Computed values

| Formula | Symmetry | Case | Method | Remark | Highest Γ-point phonon frequency [1/cm] | experiment |
|---|---|---|---|---|---|---|
| silver sulfide bromide | No. 146 | on the lattice of Ag3SI | r2SCAN meta-GGA | without LO-TO splitting | 248 | - |
| calcium thioaluminate | No. 227 | - | PET-OMat-S (machine-learned potential) | without LO-TO splitting | 384 | - |
| disodium oxide | No. 224 | - | LDA+U | without LO-TO splitting | 460 | - |
| zinc(II) oxide | - | -2.4% biaxial strain in the (0001) plane, other dimensions held | DFT (PBEsol) | without LO-TO splitting | 573 | ZnO (P63mc): highest zone-centre phonon = 552 cm⁻¹ (the silent B1 mode, at 10 K, by inelastic neutron scattering, on a single crystal) |